DFT results

crystal & space group & system & functional & remark & result & expt. \\
\hline
BaSrH$_2$N$_2$ & Amm2 & - & DD-RSH-CAM & - & calculated bandgap energy 2.89 eV & - \\
NaAg$_3$SiSe$_4$ & P$\bar{4}$3m & - & PET-OMAD-S (machine-learned potential) & - & enthalpy of formation -0.25 eV per atom & - \\
211 MAX phase Ta$_2$AlC & - & -2.4% biaxial strain parallel to (10$\bar{1}$0) & DFT (PBEsol) & - & V/N 13.7 Å³/atom & - \\
ZrIrZnIn & F$\bar{4}$3m & ε_[110] = +1%, uniaxial & PET-OMat-S (machine-learned potential) & - & lowest zone-center optical phonon frequency (negative if imaginary) 93.99 cm^-1 & - \\
TiV$_5$ & C2/m & - & OFR2 & - & density of states within about 0.2 eV of the Fermi energy 1.721 states/eV per atom & - \\
Au$_2$AgIn & I$\bar{4}$m2 & - & DFT (r2SCAN) & - & ab-plane ρ × λ 10.13 10⁻¹⁶ Ω m²; ρ$_0$ × λ (∥ c) 12.61 10⁻¹⁶ Ω m² & - \\
GeSiO4 & I41md & +1% uniaxial strain along [110] & hybrid DFT (HSE06) & - & calculated E$_g$^dir 5.260 eV & - \\
InGa & Fd-3m & - & DFT (r2SCAN) & - & enthalpy of formation 0.16 eV per atom & - \\
GaSnIO$_6$ & P312 & - & SevenNet-l3i5 (machine-learned potential) & - & lowest zone-center optical phonon frequency (negative if imaginary) 85.77 cm^-1 & - \\
GaSeS & Pmna & - & PET-OMat-S (machine-learned potential) & - & shear modulus (VRH average) 14.81 GPa; Young's modulus E in the Hill approximation 36.86 GPa; VRH Poisson's ratio 0.245; polycrystalline longitudinal sound velocity 3.319 km s⁻¹; shear sound speed (polycrystalline) 1.930 km s⁻¹; elastic Debye temperature θ$_D$ 217.5 K & - \\
AuLaO2 & P21/m & - & DFT (PBEsol) & - & V/N 18.9 Å³/atom & - \\
AgCuIn2Se2Te2 & C2 & - & DFT (r2SCAN) & - & calculated bandgap energy 0.22 eV & - \\
CsScS$_2$ & P6$_3$/mmc & - & PET-MAD-S 1.6 (machine-learned potential) & - & enthalpy of formation -2.01 eV per atom & - \\
Hf$_2$RhAg$_3$ & P4mm & - & MACE-MPA-0 (machine-learned potential) & - & shear modulus (VRH average) 31.78 GPa; Young's modulus E in the Hill approximation 87.88 GPa; elastic constant C$_{11}$ 136.3 GPa; elastic constant C$_{12}$ 129.0 GPa; elastic constant C$_{13}$ 102.2 GPa; elastic constant C$_{33}$ 183.7 GPa & - \\
epsilon-Cu3Sn & Pmmn & -0.8% biaxial strain in the (001) plane & DFT (r2SCAN) & - & lattice constant a 4.246 Å; b 5.433 Å; unit-cell edge length c 4.841 Å; D$_{calc}$ 9.200 g/cc; mean nearest-neighbour distance 2.606 Å; smallest first-neighbour distance of tin 2.696 Å & Cu3Sn (Pmmn): a = 4.32, b = 5.49, c = 4.74 Å (diffraction, on the paper's own axes); unstrained Cu3Sn (orthorhombic Cu3Ti type, Pmmn): density = 8.9 g/cm³ \\
TiCuAl2 & I-4m2 & - & hybrid DFT (HSE06) & - & calculated bandgap energy 0.00 eV & - \\
La$_2$Si$_2$O$_7$ (lanthanum disilicate) & C2/m & - & DFT (PBEsol) & without LO-TO splitting & highest phonon wavenumber at q = 0 (without LO–TO splitting) 1001 cm^-1 & - \\
KGaTe$_2$ & I$\bar{4}$2d & - & PET-OMat-S+D3(BJ) (machine-learned potential) & without LO-TO splitting & highest phonon wavenumber at q = 0 (without LO–TO splitting) 214 cm^-1 & - \\
SrRhSn & P4/nmm & - & HISS & - & V/N 25.6 Å³/atom & - \\
Ga$_2$Sc$_2$AlN$_5$ & R3m & at a pressure of 12 GPa & hybrid DFT (HSE06) & - & calculated bandgap energy 1.81 eV & - \\
Zn$_2$Cd$_2$SSe$_2$Te & P1 & - & GAM & doubtful: it includes the strain energy of another functional's geometry & E$_{mix}$ (ref. Zn$_4$SSe$_2$Te and Cd$_4$SSe$_2$Te, both I$\bar{4}$) 6.040 meV/atom & - \\
ScZrTi2P2 & I4mm & - & DFT (PBEsol) & - & enthalpy of formation -1.25 eV per atom & - \\
WCo & Pmma & - & DFT (PBEsol) & - & lowest zone-center optical phonon frequency (negative if imaginary) 70.63 cm^-1 & - \\
TaCoGe & P4/nmm & - & SevenNet-l3i5 (machine-learned potential) & without LO-TO splitting & highest phonon wavenumber at q = 0 (without LO–TO splitting) 286 cm^-1 & - \\